First-principles data

formula, space group, system, method, remark, volume [Å³/atom], measured
ZrAgSe₂, No. 164, -, DFT-r2SCAN, -, 22, -
Al₃AgTi₂, No. 156, -, DFT-PBEsol, -, 16, -
ordered KTa₀.₇₅Nb₀.₂₅O₃, No. 229, -, DFT (LDA), -, 13, -
NiPtBa, No. 74, -, MACE-MPA-0 (machine-learned potential), -, 21, -
SnCuY₂, No. 123, -, GAM, doubtful: it relaxed to a cell whose proportions differ from the given one's by over 8%, 25, -
Sn₂SiS₂Se₄, No. 156, at 3 GPa, r2SCAN+D3(BJ), -, 22, -
HfZr2S3Se3, P3m1, -, rVV10, -, 24, -
GaHf₂C, No. 166, -, r2SCAN+rVV10, -, 16, -
ordered Hf₀.₅Ti₂.₅WZn₂, No. 139, -, DFT-r2SCAN, -, 16, -
ordered BaLaCuS₂Te₀.₅Se₀.₅, No. 38, -, DFT-PBEsol, -, 27, -
BaLi₂GeSe₂S₂, No. 42, -, r2SCAN+SOC, -, 24, -
HgCa, No. 63, -, r2SCAN+SOC, -, 28, -
Li3PSSe3, Cm, -, DFT-HSE06, -, 22, -
W₅Nb₃, No. 123, -, r2SCAN+SOC, -, 17, -
hcp Au, -, -, optB88-vdW, -, 18, volume = 17.77 Å³/atom (diffraction)
Bi₂Pt₂Pd, No. 166, -1% biaxial strain in the (0001) plane, DFT-PBEsol, -, 21, -